Task: estimate the rVV10 result for Sc5Ge3 (scandium germanide) (P63/mcm).
Answer: enthalpy of formation -0.8 eV atom⁻¹

Q: What does PBE give for Tl6SI4 (P4/mnc)?
A: The enthalpy of formation is -0.6 eV atom⁻¹.
Experiment gives Tl6SI4 (P4/mnc) a formation enthalpy of -595.1 kJ/mol (298 K, EMF).

Q: What does revTPSS give for trigonal magnesium bismuthide?
A: The enthalpy of formation is -0.2 eV atom⁻¹.
Experiment gives it a formation enthalpy of -36.5 kcal/mol.

Q: What does r2SCAN+D4 give for cerium monosilicide (Pnma)?
A: The enthalpy of formation is -0.7 eV atom⁻¹.

Q: What does LDA give for BaNiF4 (Cmc21) (remark: of the electrons alone, at long wavelengths)?
A: The refractive index n is 2.01 and the refractive index anisotropy (Δn) is 0.491.

Q: What does BEEF-vdW give for chalcopyrite copper gallium telluride?
A: The G (polycrystalline average) is 22.4 GPa, the orientation-averaged Young's modulus is 57.1 GPa, the polycrystalline Poisson's ratio ν is 0.276, the single-crystal elastic constant C11 is 61.7 GPa, the single-crystal elastic constant C12 is 32.9 GPa and the single-crystal elastic constant C13 is 32.8 GPa.
Measurements on it find a Young's modulus of 60.4 GPa (chalcopyrite, ultrasound).

Q: What does optB88-vdW give for cubic CaTiO3 (Pm-3m)?
A: The lattice constant a is 3.866 angstrom.
Experiment gives it a = 3.85 Å (cubic perovskite, pseudocubic).

Q: What does HSE06 give for AlB2-type MgB2 (P6/mmm) (remark: without LO-TO splitting)?
A: The highest-frequency Γ mode without LO–TO splitting is 736 cm^-1.

Task: estimate the r2SCAN+U result for CeVO4 (I41/amd).
Answer: calculated band-gap energy 0.6 eV
Experiment gives CeVO4 (I41/amd) a band gap of 1.8 eV (powder, diffuse reflectance).

Q: What does optB88-vdW give for ZnSO4·7H2O (P212121)?
A: The bulk modulus B0 is 29 GPa.

Q: What does MS2 give for chalcopyrite magnesium silicon phosphide?
A: The enthalpy of formation is -0.5 eV atom⁻¹.

Q: What does r2SCAN+D3 give for CuCd(SeO3)2 (P21/c)?
A: The cell volume per atom is 14 Å³ per atom.
As measured, it has a volume of 14.13 Å³/atom (293 K, diffraction).

Q: What does revPBE give for hexagonal yttrium orthoaluminate?
A: The lattice constant a is 3.498 angstrom and the length of lattice vector c is 11.524 angstrom.
Experiment gives it a = 3.68, c = 10.52 Å ((1,0)-type).

Task: estimate the r2SCAN+rVV10 result for Cu3Au-type PbPd3.
Answer: enthalpy of formation -0.3 eV atom⁻¹
As measured, it has a formation enthalpy of -118 kJ/mol (give or take 0.032, by direct synthesis calorimetry).

Q: What does BLYP give for CsSbS2 (P21/c) (remark: it relaxed far from the starting structure)?
A: The enthalpy of formation is -0.8 eV atom⁻¹.

Task: estimate the HSEsol result for rhombohedral bismuth telluride (R-3m).
Answer: total (electronic + ionic) dielectric constant 81
As measured, it has a static permittivity of 75 (single crystal, along c, 15 K, far-infrared reflectivity).

Task: estimate the r2SCAN+D4 result for luberoite (Pt5Se4).
Answer: lattice constant a 6.605 angstrom, b 4.630 angstrom, length of lattice vector c 11.168 angstrom and β 101.57 °
Experiment gives it a = 6.577, b = 4.61, c = 11.122 Å (X-ray diffraction, on the paper's own axes).

Task: estimate the vdW-DF3-opt2 result for δ-vanadium nitride.
Answer: bulk modulus B0 333 GPa
As measured, VN (B1, Fm-3m) has a bulk modulus of 268 GPa (film on MgO substrate).

Q: What does BEEF-vdW give for EuPO4 (P21/c)?
A: The total magnetic moment per atom is 1.0 Bohr magnetons per atom.

Q: What does revPBE+D3, Reuss's bound, as under hydrostatic pressure give for YAB (YAB)?
A: The bulk modulus B0 is 185 GPa.

Q: What does optB88-vdW give for ytterbium arsenide (Fm-3m)?
A: The site-resolved spin magnetic moment of Yb is 0.00 μ_B.
Experimentally, it has an ordered moment of 0.85 μB (rock salt, for Yb, earlier experiment).

Q: What does r2SCANh give for orthorhombic potassium thioantimonate?
A: The cell volume per atom is 29 Å³ per atom.
Experiment gives K3SbS4 (Cmc21) a volume of 29.12 Å³/atom (diffraction).

Q: What does HSEsol give for TmPt3 intermetallic (Pm-3m)?
A: The cell volume per atom is 16 Å³ per atom.
When TmPt3 (Pm-3m) is measured, the volume is 16.48 Å³/atom (diffraction).

Q: What does OFR2 give for beta-germanium nitride (P63/m)?
A: The lattice constant a is 8.059 angstrom and the length of lattice vector c is 3.084 angstrom.
In experiments on it, a = 8.038, c = 3.074 Å (β).

Task: estimate the r²SCAN result for PrScO3 (Pnma).
Answer: ion-clamped dielectric constant 4.55

Task: estimate the PBE result for titanium silicon carbide MAX phase.
Answer: longitudinal sound speed 9.09 km/s, transverse acoustic velocity 5.58 km/s and θ_Debye 799 K
Experiment gives it a longitudinal speed of sound of 9000 m/s, a transverse speed of sound of 5570 m/s (312 MAX phase) and a Debye temperature of 663 K (312 MAX phase, calorimetric).

Task: estimate the B3LYP result for malayaite (SnCaSiO5).
Answer: lattice constant a 6.793 angstrom, b 8.943 angstrom, length of lattice vector c 7.261 angstrom and β 113.89 °
When it is measured, a = 6.668 Å (X-ray diffraction, on the paper's own axes).

Task: estimate the LAK result for Ga2Sn2S5 (gallium tin sulfide) (Pna21).
Answer: cell volume per atom 26 Å³ per atom
Experimentally, it has a volume of 23.33 Å³/atom (diffraction).

Task: estimate the rVV10 result for tetragonal magnesium hydride.
Answer: lattice constant a 4.506 angstrom and length of lattice vector c 3.000 angstrom
Measurements on MgH2 (P42/mnm) find a = 4.503, c = 3.012 Å (α, rutile type).

Q: What does r2SCAN0 give for m-lanthanum niobate?
A: The lattice constant a is 7.330 angstrom, the b is 11.490 angstrom, the length of lattice vector c is 5.191 angstrom and the β is 130.96 °.
As measured, it has a = 5.558, b = 11.529, c = 5.201 Å (monoclinic fergusonite, 300 K, I2/a setting, powder XRD, on the paper's own axes).

Q: What does r2SCANh give for rocksalt dysprosium arsenide?
A: The lattice constant a is 5.802 angstrom.
Experimentally, it has a = 5.79 Å (NaCl type, 298 K).

Task: estimate the r²SCAN result for gamma-CsPbI3 (Pnma).
Answer: lattice constant a 9.065 angstrom, b 12.570 angstrom and length of lattice vector c 8.571 angstrom
Experiment gives it a = 8.864, b = 12.484, c = 8.578 Å (295 K, diffraction, on the paper's own axes).